Within r²SCAN+U, Cu12Si12O37 [P1] is found to have a max. atomic moment of 1.08 μ_B, a saturation magnetisation μ_0M_s of 0.00 T and an energy gain of the FM state over the most stable alternative spin configuration of -15 meV per magnetic atom.
Within r2SCAN, Mg2IrO4 [P2/m] (remark: the magnetic order is undecided) is found to have a max. atomic moment of 0.33 μ_B, a saturation magnetisation μ_0M_s of 0.03 T, an abs((N_↑ − N_↓)/(N_↑ + N_↓)) at E_F of 4 % and an energy gain of the FM state over the most stable alternative spin configuration of 3 meV per magnetic atom.
LiV6O15 [Cm] was studied in r2SCAN (remark: the magnetic order is undecided), where its max. atomic moment equals 0.21 μ_B, its saturation magnetisation μ_0M_s equals 0.04 T, its abs((N_↑ − N_↓)/(N_↑ + N_↓)) at E_F equals 100 % and its energy gain of the FM state over the most stable alternative spin configuration equals -1 meV per magnetic atom.
NiGeO3 [R-3] was studied in r²SCAN+U, where its max. atomic moment equals 1.70 μ_B, its saturation magnetisation μ_0M_s equals 0.00 T and its energy gain of the FM state over the most stable alternative spin configuration equals -2.6 meV per magnetic atom.
Within r2SCAN, CaSc2Si2 [Cmce] (remark: the magnetic order is undecided) is found to have a max. atomic moment of 0.26 μ_B, a saturation magnetisation μ_0M_s of 0.05 T and an abs((N_↑ − N_↓)/(N_↑ + N_↓)) at E_F of 60 %.
Within r2SCAN, V4Mn2C5 [C2/m] is found to have a max. atomic moment of 2.43 μ_B, a saturation magnetisation μ_0M_s of 0.00 T, an abs((N_↑ − N_↓)/(N_↑ + N_↓)) at E_F of 0.00 % and an energy gain of the FM state over the most stable alternative spin configuration of -19 meV per magnetic atom.
CaCu3Tc4O12 [Im-3] was studied in r²SCAN+U+rVV10 (remark: the magnetic order is undecided), where its max. atomic moment equals 1.47 μ_B and its saturation magnetisation μ_0M_s equals 0.00 T.
Within r2SCAN, CdFeO3 [Pnma] (remark: the magnetic order is undecided) is found to have a max. atomic moment of 3.19 μ_B, a saturation magnetisation μ_0M_s of 0.00 T, an abs((N_↑ − N_↓)/(N_↑ + N_↓)) at E_F of 0.00 % and an energy gain of the FM state over the most stable alternative spin configuration of -1 meV per magnetic atom.
Fe2SeS2 [C2/m] was studied in r²SCAN+rVV10, where its max. atomic moment equals 3.41 μ_B, its saturation magnetisation μ_0M_s equals 0.00 T and its abs((N_↑ − N_↓)/(N_↑ + N_↓)) at E_F equals 41 %.
In experiments on CsFeO2 (Pbca), the ordered moment is 3.9 μB (for Fe, neutron powder diffraction). Within HSE06, CsFeO2 [P212121] is found to have a max. atomic moment of 3.71 μ_B, a saturation magnetisation μ_0M_s of 0.00 T and an energy gain of the FM state over the most stable alternative spin configuration of -342 meV per magnetic atom.
Within r2SCAN, Cr4O7 [P-1] is found to have a max. atomic moment of 2.15 μ_B, a saturation magnetisation μ_0M_s of 1.10 T, an abs((N_↑ − N_↓)/(N_↑ + N_↓)) at E_F of 100 % and an energy gain of the FM state over the most stable alternative spin configuration of 27 meV per magnetic atom.
Within r2SCAN, Cr5B4 [Pmmn] is found to have a max. atomic moment of 2.15 μ_B, a saturation magnetisation μ_0M_s of 0.00 T and an abs((N_↑ − N_↓)/(N_↑ + N_↓)) at E_F of 0.00 %.
NaCu2O4 [I4_1/a] was studied in r2SCAN, where its max. atomic moment equals 0.19 μ_B, its saturation magnetisation μ_0M_s equals 0.15 T, its abs((N_↑ − N_↓)/(N_↑ + N_↓)) at E_F equals 100 % and its energy gain of the FM state over the most stable alternative spin configuration equals 6 meV per magnetic atom.
TmTe [P6_3/mmc] was studied in r2SCAN (remark: 4f moments left out), where its max. atomic moment equals 0.22 μ_B, its saturation magnetisation μ_0M_s equals 0.10 T and its abs((N_↑ − N_↓)/(N_↑ + N_↓)) at E_F equals 20 %.
HfMoMn4 [F-43m] was studied in r2SCAN, where its max. atomic moment equals 3.11 μ_B, its saturation magnetisation μ_0M_s equals 0.00 T and its abs((N_↑ − N_↓)/(N_↑ + N_↓)) at E_F equals 0.00 %.
Within r²SCAN+rVV10, Mn3As [Cmcm] is found to have a max. atomic moment of 3.85 μ_B, a saturation magnetisation μ_0M_s of 0.00 T and an abs((N_↑ − N_↓)/(N_↑ + N_↓)) at E_F of 0.00 %.